{"compound": "ordered Sn0.5Si0.5O2", "space_group": "#7", "system": "-1% biaxial strain in the (001) plane", "method": "PBEsol", "remark": "doubtful", "hole effective mass (harmonic mean over directions) [m0]": 7.227}
{"compound": "thortveitite-type In2Si2O7", "system": "-3% biaxial strain in the (100) plane", "observed": "unstrained In2Si2O7 (C2/m): volume 11.89 Å³/atom (300 K, diffraction)", "method": "LDA", "average volume per atom [Å³ per atom]": 11}
{"compound": "HfSSe", "space_group": "#10", "system": "+3% biaxial strain in the (100) plane", "method": "GW (G₀W₀@LDA)", "calculated E_g^dir [eV]": 1.376}
{"compound": "HfSn3O8", "space_group": "#65", "method": "GW (G₀W₀@PBE)", "calculated band gap [eV]": 2.0}
{"compound": "RhBi2", "space_group": "#14", "system": "+1.5% biaxial strain in the (001) plane", "method": "LAK", "density of states N(E) averaged over approximately E_F ± 0.4 eV [states/eV per atom]": 0.305}
{"compound": "AlNbO4", "space_group": "#115", "method": "LDA", "remark": "doubtful", "wavenumber of the lowest-lying optical phonon at the Brillouin zone centre (negative if imaginary) [cm-1]": -51.33}
{"compound": "W2MoSi6", "space_group": "#12", "system": "-3% biaxial strain in the (001) plane", "method": "PBE", "maximum distance from Mo to its first-shell neighbors [angstrom]": 2.608, "(001) out-of-plane strain [%]": 1.563}
{"compound": "Cs2LiLuCl6", "space_group": "R-3m", "system": "+2.4% uniaxial strain along [11-20]", "method": "HSE06@PBE", "calculated E_g^dir [eV]": 6.796}